LaRu₂AsSi (I4mm) was studied in vdW-DF3-opt1 (remark: doubtful: it includes the strain energy of another functional's geometry), where its formation energy from the elements equals -0.8 eV/atom.
GeBr₂ (P3̄m1) was studied in rev-vdW-DF2, where its calculated energy gap equals 2.1 eV.
A sheet of InGaSSe2 was studied in sX-LDA (remark: doubtful), where its EA equals 4.2 eV.
Within r2SCAN+D3(BJ), 4H-SnSe2 (P63mc) is found to have a direction-averaged hole mass mh (harmonic mean) of 1.179 mₑ.
Zr₂Ta₂SeSTe₆ (P3m1) (1:1 superlattice) was studied in HSE06+D3(BJ), where its density of states within about 0.4 eV of the Fermi energy equals 0.347 states/eV per atom.
In the lab, BaS3 (P-421m) shows a band gap of 2.51 eV (nanostructure, diffuse reflectance). Within HSE06, BaS₃ (Aea2) is found to have a calculated energy gap of 2.2 eV.
Li₄SiGeTe₆ (Pmm2) (1:1 superlattice) was studied in optB88-vdW (remark: doubtful: it includes the strain energy of another functional's geometry), where its formation energy from the elements equals -0.6 eV/atom.
Within r2SCAN+SOC, VPdIr₄ (C2/m) (remark: doubtful: it includes the strain energy of another functional's geometry) is found to have a formation energy from the elements of -0.2 eV/atom.
CrFeNi8 (P4/n) (2 + 2 superlattice) was studied in r2SCAN, where its density of states within about 0.4 eV of the Fermi energy equals 1.063 states/eV per atom, its spin polarization P close to the Fermi level equals -41.14 % and its largest local spin magnetic moment μ_spin equals 3.125 μB.
Within SevenNet-0 (machine-learned potential), LiCoIrSi (R3̄m) (2:2 superlattice) is found to have a bulk modulus of 182 GPa.
Mg₃Cd₃SeSTe₄ (Cm) (1:1 superlattice) was studied in HLE16, where its electron effective mass equals 0.23 mₑ.
TiSeS (P4̄m2) (2:2 superlattice) was studied in PBEsol, where its density of states within about 0.4 eV of the Fermi energy equals 0.299 states/eV per atom.
Within BEEF-vdW, Mg₂Pt₂AlGa (P3̄m1) (2:2 superlattice) is found to have a calculated energy gap of 0.0 eV.
LaAg₂AlIn (I4mm) (3:3 superlattice) was studied in r2SCAN, where its density of states within about 0.4 eV of the Fermi energy equals 0.584 states/eV per atom.
Within PBEsol, Rb2MnBr2Cl2 (I4/mmm) (1 + 1 superlattice) (remark: not the ground state) is found to have a bulk modulus of 21 GPa.
CaMnAsH (P4/nmm) was studied in PBEsol, where its formation energy from the elements equals -0.6 eV/atom.